When Al₂GeTe [P-4m2, no. 115] is calculated with evGW0 from r2SCAN, the evGW0 direct band gap is 2.08 eV. As measured, MgTa2O6 (P42/mnm) has an optical gap of 4.28 eV (at an unstated temperature, from the absorption edge in transmission, on a single crystal). We ran DFT-HSE06 on magnesium tantalate [P4₂/mnm, no. 136] and found that its computed bandgap energy is 4.4 eV. When SrCrO4 [P21/c] is calculated with HSE06 with spin-orbit coupling where it matters, over all directions, the electron effective mass m* is 8.57 mₑ. We ran r2SCAN+rVV10 on the Ga₃Cu₂Y(11-20) surface [P6/mmm, no. 191] and found that its surface energy per unit area is 1.3 J m-2. Measurements on Sr3Al2O6 (Pa-3) find a band gap of 6.3 eV. When tristrontium aluminate [P2₁, no. 4] is calculated with DFT-HSE06, the computed bandgap energy is 4.7 eV. When NiWP [P-62m, no. 189] is calculated with DFT-r2SCAN, the ΔHf is -0.4 eV atom⁻¹. When a neutral O vacancy in BiMgO3 [R3] is calculated with DFT-r2SCAN, the vacancy-induced change in total magnetic moment is 0.00 Bohr magnetons. When the Al₂Cr₅C₃(01-12) surface [R-3m, no. 166] is calculated with BEEF-vdW, on RPBE's structures, the BEEF-vdW hydrogen adsorption energy E_ads is -0.38 eV. We ran DFT-r2SCAN on the WMg₁₅Si₁₆O₄₈(11-1) surface [Cm, no. 8] and found that its surface energy per unit area is 1.0 J m-2. When the (110) surface of CsDyZnSe3 [Cmcm] is calculated with r2SCAN+rVV10, the surface energy per unit area is 0.6 J m-2. When the SnNb₅(131) surface [Cmmm, no. 65] is calculated with DFT-r2SCAN, the surface energy per unit area is 2.0 J m-2. We ran RPBE on the (10-10) surface of wurtzite MgSe [P63mc] and found that its ΔE_H (RPBE) is 1.85 eV. When Sn₃Se₄ [R-3m, no. 166] is calculated with r2SCAN+rVV10, the average volume per atom is 26 Å^3/atom. When vanadium replacing In in AlInP₂ [P-4m2, no. 115] is calculated with the study of a defect (r2SCAN, along one configuration coordinate), the full width at half-maximum (FWHM) of the defect-related PL band at 300 K is 0.20 eV. When GaBiO₄ [P2/c, no. 13] is calculated with DFT-r2SCAN, the modulus of rigidity is 76 GPa and the E-modulus is 199 GPa. We ran r2SCAN+rVV10 on Ga₂TeS₂ [I4₁md, no. 109] and found that its net magnetization is 0.0 μB/atom. We ran a fit to the RPA's screening (on r2SCAN's bands) on BaLi₂S₂ [P-3m1, no. 164] and found that its range-separation parameter of the model dielectric function is 1.20 Å⁻¹. When CsSbS₂ [P2₁/c, no. 14] is calculated with r2SCAN+rVV10, the net magnetization is 0.0 μB/atom. When the silicon monotelluride(01-15) surface [R3m, no. 160] is calculated with DFT-r2SCAN, the surface energy per unit area is 0.2 J m-2. When CuLi₃O₂ [Ibam, no. 72] is calculated with DFT-r2SCAN, the ΔHf is -1.6 eV atom⁻¹. When Li2SnF6 [P42/mnm] is calculated with DFT-HSE06, the ΔHf is -2.9 eV atom⁻¹. We ran DFT-r2SCAN on VTaSr₂O₆ [I4/m, no. 87] and found that its volumetric mass density is 6.73 g/cm^3, its decomposition energy ΔEd (compound minus competing phases) is -31 meV/atom and its cohesive energy is 6.54 eV atom⁻¹. We ran the study of a defect in DD-RSH-CAM (with r2SCAN+rVV10's lattice and size correction) on Pbᵢ in SnGe₇Te₈ [R3m, no. 160] and found that its EC − ED (DD-RSH-CAM) is 0.20 eV, its defect acceptor level above the VBM (DD-RSH-CAM) is 0.22 eV and its depth of the deepest CTL from the closest band edge (DD-RSH-CAM functional) is 0.20 eV. When Ca₂SrO₃ [P-3m1, no. 164] is calculated with DD-r2SCANH with spin-orbit coupling, the computed bandgap energy is 6.4 eV.